DFT results

MACE-MPA-0 (machine-learned potential) gives Cu5Sn (space group R32) a V/N of 13.6 Å^3/atom.
LDA predicts that CsGaSe2 (space group C2/c) (at 0.5 GPa) has a V/N of 30.1 Å^3/atom.
N12 predicts that Sn3SeS2 (space group C2/m) has a V/N of 24.9 Å^3/atom.
PBEsol gives FeSi-type RuGe a V/N of 14.1 Å^3/atom.
r2SCAN predicts that ordered HgSe0.75Te0.25 (space group R3m) (+1.2% biaxial strain in the (11-20) plane) has a V/N of 31.4 Å^3/atom.
PBEsol gives CsCl-type LaAg (space group Pm-3m) a V/N of 26.4 Å^3/atom. In experiments on it, the volume is 26.58 Å³/atom (diffraction).
r2SCAN gives Ga2AlP2As (space group I-4m2) (at 1 GPa) a V/N of 20.9 Å^3/atom.
rev-vdW-DF2 gives ZrTiAg (space group I4mm) (+2% uniaxial strain along [100]) a V/N of 19.0 Å^3/atom.
revTPSS predicts that TaAu3Al2 (space group P4/mmm) has a V/N of 16.2 Å^3/atom.
r2SCAN+SOC gives Ag3In2 (space group P-3m1) a V/N of 21.0 Å^3/atom.
r2SCAN predicts that CdSnN2 (space group I-42d) has a V/N of 15.6 Å^3/atom.
GFN1-xTB (tight binding) predicts that Ag8Ga (space group I4/mmm) has a V/N of 18.7 Å^3/atom.
HSE06 predicts that RuCuAl (space group Fmmm) has a V/N of 13.4 Å^3/atom.
r2SCAN predicts that Hf4NbMoC6 (space group C2/m) has a V/N of 11.9 Å^3/atom.
HSE06 predicts that GaIn4P2As3 (space group Imm2) (+2% biaxial strain in the (001) plane) has a V/N of 26.7 Å^3/atom.
MACE-MPA-0 (machine-learned potential) gives La2Co4Bi3As (space group Amm2) a V/N of 21.0 Å^3/atom.
PET-OMat-S (machine-learned potential) predicts that CaPdNiP2 (space group I-4m2) (+3.6% uniaxial strain along [001]) has a V/N of 15.9 Å^3/atom.
HSE06 predicts that B2 RuAl (+0.75% biaxial strain in the (110) plane) has a V/N of 13.2 Å^3/atom. When unstrained RuAl (Pm-3m) is measured, the volume is 13.39 Å³/atom (diffraction).
r2SCAN+D3(BJ)-ATM predicts that CsTlO2 (space group R-3m) (-1.5% biaxial strain in the (0001) plane) has a V/N of 17.8 Å^3/atom.
HSE06 predicts that Fr2WOCl5 (space group I4mm) (at 2 GPa) has a V/N of 28.4 Å^3/atom.
LDA predicts that Ca3BPO3 (space group P63/mmc) has a V/N of 15.8 Å^3/atom.
LDA gives WRh5 (space group P-62m) a V/N of 13.5 Å^3/atom.
PET-OMat-S (machine-learned potential) predicts that Li3BN2 (space group P42/mnm) (at 10 GPa) has a V/N of 8.4 Å^3/atom. As measured, Li3BN2 (P42/mnm) at ambient pressure has a volume of 9.45 Å³/atom (diffraction).
PET-OMAD-S (machine-learned potential) predicts that B2 RuSi (-3.6% uniaxial strain along [111]) has a V/N of 12.2 Å^3/atom.
BEEF-vdW predicts that Li2MgIn (space group Fm-3m) has a V/N of 19.0 Å^3/atom.
vdW-DF2 predicts that YAsTe (space group P4/nmm) has a V/N of 28.0 Å^3/atom.
PET-MAD-S 1.6 (machine-learned potential) predicts that ScGa2AlN4 (space group R-3m) has a V/N of 9.6 Å^3/atom.
HSE06 gives Ba2InPO6 (space group Fm-3m) a V/N of 12.2 Å^3/atom.
AM05 predicts that Ga4AlP3As2 (space group Imm2) has a V/N of 21.2 Å^3/atom.
rev-vdW-DF2 gives Cs2O (space group P-3m1) a V/N of 33.6 Å^3/atom. When Cs2O (R-3m) is measured, the volume is 33.10 Å³/atom (diffraction).
PBE0 predicts that ordered Mg0.2Cd0.8S (space group R3m) has a V/N of 24.9 Å^3/atom.
r2SCAN predicts that BaSr3Ni4Si4 (space group I4mm) has a V/N of 24.5 Å^3/atom.